Calculated properties

compound; symmetry; system; method; ρ(300 K) [uOhm cm]; lab value
orthorhombic HfGe; Cmcm; -; r2SCAN; 27.2; HfGe (Pnma): resistivity = 160 μΩ cm (polycrystal, 293 K, four-probe)
SiP; I4mm; on the lattice of GeP; r2SCAN; 10.6; -